DFT results

Task: estimate the WC result for a Br_S center in a sheet of MoS2 (1/24 substitution).
Answer: calculated widest gap near the Fermi level 1.366 eV and calculated gap between filled and empty levels 0.000 eV

Q: What does B3LYP give for a neutral Vac_K center in B1 KCl (supercell of 32 atoms)?
A: The calculated widest gap near the Fermi level is 5.870 eV, the calculated gap between filled and empty levels is 0.782 eV and the largest spin moment on one atom is 0.086 μB.
In experiments on undoped KCl (NaCl structure, Fm-3m), the band gap is 8.5 eV (approximate value).

Task: estimate the GGA-PBE result for N substituting for C (next to 1 Si and 3 Ti) in TiSi2C3 [P63mc] (16.7% N) (remark: doubtful: the moment doesn't fit the electron count, so bands are partly filled on this k-mesh).
Answer: calculated widest gap near the Fermi level 0.461 eV and calculated gap between filled and empty levels 0.000 eV

Task: estimate the r²SCAN result for a Pb_Na center in orthorhombic NaIO2F2 [No. 63] (1/4 substitution).
Answer: calculated widest gap near the Fermi level 2.595 eV and calculated gap between filled and empty levels 0.000 eV

Q: What does GGA-PBE give for S substituting for Cl in CsLaAsCl [R3m] (1 in 7) (remark: doubtful: the moment doesn't fit the electron count, so bands are partly filled on this k-mesh)?
A: The calculated widest gap near the Fermi level is 1.511 eV and the calculated gap between filled and empty levels is 0.000 eV.

Task: estimate the LAK result for monoclinic Ge5SiN8 [No. 6].
Answer: calculated widest gap near the Fermi level 3.470 eV and calculated gap between filled and empty levels 3.470 eV

Q: What does revPBE give for a neutral Vac_Ga center in monoclinic AlGaO3 (supercell of 30 atoms)?
A: The calculated widest gap near the Fermi level is 3.319 eV and the calculated gap between filled and empty levels is 0.026 eV.
In experiments on AlGaO3 (alloy, R-3c), the band gap is 6.45 eV (film, XPS energy-loss onset).

Task: estimate the GGA-PBE result for open-framework Si (Si24).
Answer: calculated widest gap near the Fermi level 0.513 eV and calculated gap between filled and empty levels 0.513 eV
As measured, Si (Cmcm) has a band gap of 1.3 eV (open-framework Si24, quasidirect).

Task: estimate the GGA-PBE result for a neutral Zr-on-Hf antisite in Ba2HfZrO6 [Fm-3m] (40-atom cell).
Answer: calculated widest gap near the Fermi level 3.347 eV and calculated gap between filled and empty levels 3.347 eV

Task: estimate the r²SCAN+D3(BJ) result for a neutral Hg vacancy in Hg2ZnTe3 [C2] (under -2% of biaxial strain in the (100) plane (on the ordered crystal's own axes), 24-atom cell).
Answer: calculated widest gap near the Fermi level 0.595 eV and calculated gap between filled and empty levels 0.000 eV

Task: estimate the r²SCAN result for B2NP [Cm].
Answer: calculated widest gap near the Fermi level 0.270 eV and calculated gap between filled and empty levels 0.270 eV

Q: What does GGA-PBEsol give for monoclinic AlGa2InO6 [No. 8]?
A: The calculated widest gap near the Fermi level is 2.193 eV and the calculated gap between filled and empty levels is 2.193 eV.

Q: What does HSE06@PBE give for a neutral Vac_Se center in trigonal Cd3SeTe2 [No. 156] (supercell of 24 atoms)?
A: The calculated widest gap near the Fermi level is 1.377 eV and the calculated gap between filled and empty levels is 1.377 eV.

Q: What does GGA-PBEsol give for a neutral Vac_Sc center in rhombohedral GaScMgO4 [No. 160] (supercell of 28 atoms)?
A: The calculated widest gap near the Fermi level is 2.661 eV and the calculated gap between filled and empty levels is 0.000 eV.

Q: What does PBE+D3(BJ) give for 2H-WS2 [No. 194] (+2.4% biaxial strain in the (0001) plane)?
A: The calculated widest gap near the Fermi level is 0.782 eV and the calculated gap between filled and empty levels is 0.782 eV.
In experiments on unstrained WS2 (2H, P63/mmc), the band gap is 1.35 eV (single crystal, 300 K, indirect, optical absorption).

Task: estimate the LDA result for an In_Ge center in LT-PtTiGe (1/8 substitution).
Answer: calculated widest gap near the Fermi level 0.732 eV and calculated gap between filled and empty levels 0.000 eV

Task: estimate the LAK result for InPS4 [I-4].
Answer: calculated widest gap near the Fermi level 3.094 eV and calculated gap between filled and empty levels 3.094 eV
As measured, InPS4 (I-4) has a band gap of 3.44 eV.

Task: estimate the GGA-PBEsol result for rhombohedral GaScIn2O6 [No. 146].
Answer: calculated widest gap near the Fermi level 2.412 eV and calculated gap between filled and empty levels 2.412 eV

Task: estimate the GGA-PBEsol result for a neutral Vac_O center (2-fold site) in orthorhombic BiSbO4 [No. 65] (supercell of 24 atoms).
Answer: calculated widest gap near the Fermi level 1.374 eV and calculated gap between filled and empty levels 1.374 eV

Task: estimate the GGA-PBE result for In substituting for Si in Ge3Si3N8 [P-6] (1 in 6) (remark: doubtful: the moment doesn't fit the electron count, so bands are partly filled on this k-mesh).
Answer: calculated widest gap near the Fermi level 2.361 eV and calculated gap between filled and empty levels 0.000 eV

Q: What does HSEsol give for a P_C center (next to 3 Hf and 1 Si) in rhombohedral HfSiC2 [No. 160] (doped with 7.14% phosphorus, biaxially strained by +2.25% in the ordered crystal's own (0001) plane) (remark: doubtful: the moment doesn't fit the electron count, so bands are partly filled on this k-mesh)?
A: The calculated widest gap near the Fermi level is 1.239 eV, the calculated gap between filled and empty levels is 0.000 eV, the net spin moment of the cell is 0.521 μB and the largest spin moment on one atom is 0.046 μB.

Task: estimate the HSE06@PBE result for a neutral B_Ga center (site 2 of 5) in trigonal Ga5BP6 [No. 156] (supercell of 36 atoms).
Answer: calculated widest gap near the Fermi level 1.361 eV and calculated gap between filled and empty levels 1.361 eV

Q: What does PBE+D3 give for GeSi5N8 [I-4]?
A: The calculated widest gap near the Fermi level is 3.580 eV and the calculated gap between filled and empty levels is 3.580 eV.

Q: What does LDA+U give for a S_Cl center in monoclinic FeOCl [No. 13] (1/12 substitution)?
A: The calculated widest gap near the Fermi level is 1.290 eV and the calculated gap between filled and empty levels is 0.000 eV.
Experimentally, undoped FeOCl (Pmmn) has a band gap of 1.9 eV.

Q: What does HSEsol give for orthorhombic Ga2AlN3 [No. 36]?
A: The calculated widest gap near the Fermi level is 3.998 eV and the calculated gap between filled and empty levels is 3.998 eV.
Experimentally, Ga2AlN3 (alloy, P63mc) has a band gap of 4.09 eV (film, photoluminescence peak).

Task: estimate the PBE0 result for monoclinic Hg2CdTe3 [No. 8].
Answer: calculated widest gap near the Fermi level 1.254 eV and calculated gap between filled and empty levels 1.254 eV

Task: estimate the GGA-PBEsol result for a neutral Sn-on-Ge antisite in Sn2GeSiO8 [P2] (48-atom cell).
Answer: calculated widest gap near the Fermi level 2.143 eV and calculated gap between filled and empty levels 2.143 eV

Q: What does r²SCAN give for a neutral O_i center in monoclinic Si2GeO6 [No. 5] (supercell of 36 atoms)?
A: The calculated widest gap near the Fermi level is 4.465 eV and the calculated gap between filled and empty levels is 4.465 eV.

Task: estimate the PBE0 result for a neutral Vac_As center (next to 1 Al and 3 In) in monoclinic AlGaIn3As5 [No. 8] (supercell of 30 atoms).
Answer: calculated widest gap near the Fermi level 0.202 eV, calculated gap between filled and empty levels 0.188 eV and largest spin moment on one atom 0.094 μB

Task: estimate the HSE06@PBE result for a neutral Vac_Te center (site 3 of 3) in trigonal Zn4Mg2S3Te3 [No. 156] (supercell of 36 atoms).
Answer: calculated widest gap near the Fermi level 1.393 eV and calculated gap between filled and empty levels 1.393 eV

Q: What does SCAN give for a neutral Vac_Zn center in rhombohedral ZnMgO2 [No. 166] (supercell of 28 atoms)?
A: The calculated widest gap near the Fermi level is 3.522 eV and the calculated gap between filled and empty levels is 0.000 eV.
In the lab, Mg0.5Zn0.5O (alloy) shows a band gap of 4.5 eV (film).

Q: What does HSE give for hexagonal In2SeS [No. 186]?
A: The calculated widest gap near the Fermi level is 1.485 eV and the calculated gap between filled and empty levels is 1.485 eV.